DFT results

With LDA (VWN), we obtain for GeSiO4 (Cmmm) a theoretical smallest direct gap of 3.031 eV.
Calculations on a 2D sheet of TiTe2 with PBE+rVV10L (remark: doubtful: the gap is so narrow that the bands may be crossed or inverted) yield a theoretical smallest direct gap of 0.424 eV.
With HSE06@PBE, we obtain for SnSi3 (R3m, No. 160) (remark: doubtful: the step to a band edge, which was taken from another method's bands, may not hold here) a theoretical smallest direct gap of 0.913 eV.
With HSE06, we obtain for Zn2ScTe3Cl (P-6m2, No. 187) a theoretical smallest direct gap of 1.200 eV.
Calculations on NaCl-type AgCl (+0.8% (111) biaxial strain) with r2SCAN yield a theoretical smallest direct gap of 3.537 eV. Measurements on unstrained AgCl (Fm-3m) find a smallest direct gap of 5.15 eV.
With HSE06@PBE, we obtain for 4H-ZnS (P63mc, No. 186) (-1.5% (0001) biaxial strain) a theoretical smallest direct gap of 3.383 eV. In the lab, unstrained ZnS (4H, P63mc) shows a band gap of 3.85 eV.
Calculations on Al2CdO4 (Fd-3m, No. 227) (keeping the CdGa2O4 lattice) with LAK yield a theoretical smallest direct gap of 3.109 eV.
Calculations on pyrochlore Sn2Lu2O7 with HSE06 yield a theoretical smallest direct gap of 4.368 eV.
With PBE0@PBE, we obtain for TaKO3 (R-3, No. 148) a theoretical smallest direct gap of 7.251 eV. Measurements on TaKO3 (Pm-3m) find a smallest direct gap of 4.35 eV (single crystal, spectroscopic ellipsometry).
With PBE0, we obtain for ZrSi2O6 (C222, No. 21) (keeping the GeSi2O6 lattice) a theoretical smallest direct gap of 7.094 eV.
With HSE06@PBE, we obtain for Mg3SeTe2 (P3m1) (+1% biaxial strain in the (0001) plane, other dimensions held) a theoretical smallest direct gap of 2.638 eV.
With PBE0@PBE, we obtain for GeSi2O6 (C222, No. 21) (at 12 GPa) a theoretical smallest direct gap of 7.542 eV.
With HSE06@PBE, we obtain for 2H-WSe2 (-1% (0001) biaxial strain) a theoretical smallest direct gap of 2.328 eV. In experiments on unstrained WSe2 (2H, P63/mmc), the smallest direct gap is 1.71 eV (77 K, A exciton transition energy, exciton binding not added).
With revPBE, we obtain for BiLi2SbO6 (P4/m, No. 83) (at 6 GPa) a theoretical smallest direct gap of 0.725 eV.
With HSE06@PBE, we obtain for Zn2MgO3 (Cm, No. 8) (-1% (010) biaxial strain) a theoretical smallest direct gap of 3.169 eV. Experimentally, Zn2MgO3 (alloy, P63mc) has a band gap of 3.99 eV (film, optical transmission).
With r2SCAN+D3(BJ), we obtain for BiBe2I (P3m1, No. 156) a theoretical smallest direct gap of 0.276 eV.
With PBE, we obtain for a 2D sheet of SnSe (+2.4% in-plane biaxial strain) a theoretical smallest direct gap of 1.136 eV.
Calculations on w-BN (-1.5% [11-20] uniaxial strain) with PBEsol yield a theoretical smallest direct gap of 8.166 eV. In experiments on BN (hexagonal (layered), P63/mmc), the smallest direct gap is 6.42 eV (film, 300 K, photocurrent excitation spectroscopy).
With r2SCAN, we obtain for Al3GaAs4 (P-43m) (-1.5% biaxial strain in the (111) plane) a theoretical smallest direct gap of 1.594 eV. Experimentally, unstrained Ga0.25Al0.75As (alloy, F-43m) has a smallest direct gap of 2.42 eV (300 K, Schottky barrier photoresponse).
With GFN1-xTB (tight binding), we obtain for GeSi5N8 (Pm, No. 6) (+0.75% (001) biaxial strain) a theoretical smallest direct gap of 4.054 eV.
Calculations on nitratine (NaNO3) (R-3c, No. 167) (+0.75% (0001) biaxial strain) with PBEsol yield a theoretical smallest direct gap of 3.268 eV.
With HSEsol, we obtain for Hf8O13 (R-3, No. 148) a theoretical smallest direct gap of 1.408 eV.
Calculations on Ga6AlInP8 (Pm) (+0.8% uniaxial strain along [010]) with PBE+D3(BJ) yield a theoretical smallest direct gap of 1.287 eV.
With r2SCAN0, we obtain for Li4PCl (R-3m, No. 166) (-1% (0001) biaxial strain) a theoretical smallest direct gap of 2.378 eV.
Calculations on Ag3TlSe2 (C2/m, No. 12) with WC yield a theoretical smallest direct gap of 0.423 eV.
With GLLB-SC, we obtain for GaSe (P-6m2) (+1.2% uniaxial strain along [11-20]) a theoretical smallest direct gap of 1.352 eV. In the lab, unstrained GaSe (2H epsilon layered hexagonal, P-6m2) shows a smallest direct gap of 2.02 eV (300 K, optical absorption).
With HSE06@PBE, we obtain for HfO2 (C2/m, No. 12) (-1.6% (100) biaxial strain) a theoretical smallest direct gap of 7.148 eV. In the lab, unstrained HfO2 (monoclinic, P21/c) shows a smallest direct gap of 5.61 eV (powder, 300 K, diffuse reflectance).
With GW (G₀W₀@PBE), we obtain for GeSi2 (P-3m1, No. 164) (-2% (0001) biaxial strain) a theoretical smallest direct gap of 2.052 eV.
With B3PW91, we obtain for Sn2GeSi5 (Pm, No. 6) (+1.5% (100) biaxial strain) a theoretical smallest direct gap of 0.988 eV.
Calculations on SnO2 (P42/nmc) with GW (G₀W₀@LDA) yield a theoretical smallest direct gap of 1.649 eV. Measurements on SnO2 (P42/mnm) find a band gap of 3.54 eV.
With HSE06@PBE, we obtain for PbSe (Cmcm) (on the lattice of PbS) (remark: doubtful) a theoretical smallest direct gap of 1.245 eV. As measured, unstrained PbSe (rocksalt, Fm-3m) has a smallest direct gap of 0.29 eV (300 K, direct).
With PBEsol, we obtain for Ge2Si (P3m1) a theoretical smallest direct gap of 0.465 eV.